Computed values

formula; symmetry; system; method; remark; result; lab value
TaMo5; Cmmm, #65; -; PBEsol; -; phonon-limited resistivity at 300 K 5.9 μΩ cm; -
Y2O2BrI; P4mm, #99; -; rVV10; -; formation energy -3.11 eV per atom; -
CaBi2S4; R-3m, #166; -; HSE06+D3(BJ); -; "calculated smallest direct gap 1.742 eV; hole mass (harmonic mean over directions) 0.492 m_e"; -
Ge3SeS5; P3m1; -; r2SCAN+D3(BJ); -; formation energy -0.32 eV per atom; -
ordered Al1.5Ga0.5O3; Pc, #7; -1% uniaxial strain along [010]; AM05; -; calculated band gap 4.57 eV; Al1.5Ga0.5O3 (alloy, R-3c): band gap 7.88 eV (film, XPS energy-loss onset)
La2Sn2S3OCl2; Pm, #6; -; r2SCAN; -; "lowest optical phonon at the zone centre (negative if imaginary) 32.55 cm⁻¹; mean electronic relative permittivity 4.741; long-wavelength refractive index (mean over directions) 2.177"; -
Ca3BAsO3; P6_3/mmc, #194; -; PBEsol; -; calculated smallest direct gap 2.280 eV; -
WFe2Ni; P4/mmm; at 7.5 GPa; optB88-vdW; -; magnetic moment 0.42 μB per atom; -
RbNa2CuO2; I4/mmm; -; PBEsol; -; calculated band gap 1.62 eV; -
ScPt2Zn; I4/mmm, #139; -2.25% uniaxial strain along [100], other dimensions held; PBEsol; -; "density of states within about 0.2 eV of the Fermi level 0.289 states/eV per atom; mean Fermi velocity 7.420 10⁵ m/s; energy relative to the unstrained cell 6.277 meV/atom; uniaxial stress, positive in tension -5.826 GPa"; -
MgCd3Se2Te2; P3m1, #156; at 8 GPa; PBEsol; -; volume 27.0 Å³ per atom; -
ordered Na0.5Li0.5O; P6_3/mmc, #194; -; r2SCAN; -; hole mass (harmonic mean over directions) 1.591 m_e; -
CuAg2In; I4/mmm, #139; -; optB86b-vdW; -; formation energy 0.02 eV per atom; -
RhCu2; P-3m1, #164; -; BEEF-vdW; -; volume 13.2 Å³ per atom; -
CsBaF3; R3c, #161; on the lattice of FrBaF3; PET-MAD-S 1.6 (machine-learned potential); without LO-TO splitting; highest zone-center phonon 359 cm⁻¹; -
InGa5As6; P31m, #157; -; MACE-MPA-0 (machine-learned potential); -; volume 24.7 Å³ per atom; -
Ta4Ru3; P6/mmm, #191; -; HSE12s+SOC; -; density of states within about 0.2 eV of the Fermi level 0.961 states/eV per atom; -
NaLa2TaS3O3; Pc, #7; -; r2SCAN+D3(BJ)-ATM; doubtful: it includes the strain energy of another functional's geometry; formation energy -2.64 eV per atom; -
InTlS2; I4/mcm, #140; -; LDA; -; volume 23.9 Å³ per atom; InTlS2 (P63/mmc): volume 23.43 Å³/atom (diffraction)
LaYO2F2; P4mm; -; r2SCAN+D3(BJ); doubtful: the cell and its end members may not have kept one structure; energy of mixing from YOF and LaOF in the P4/nmm structure 28.13 meV/atom; -
B3PSb2; P3m1, #156; -; r2SCAN; -; lowest optical phonon at the zone centre (negative if imaginary) 90.99 cm⁻¹; -
HfTi2SiO8; Cmm2; at 3 GPa; HSE06; -; "lattice constant a 6.363 Å; lattice constant b 6.427 Å; lattice constant c 5.908 Å; density 5.915 g/cm³; mean distance to the nearest neighbour 1.860 Å; shortest distance from Ti to its first shell of neighbours 1.912 Å"; -
RbMg4P2Bi; R-3m, #166; -; HSE06; -; electron effective mass 0.14 electron masses; -
Mo2W2Se7S; Cm, #8; -; r2SCAN+D3(BJ); -; lowest optical phonon at the zone centre (negative if imaginary) 24.71 cm⁻¹; -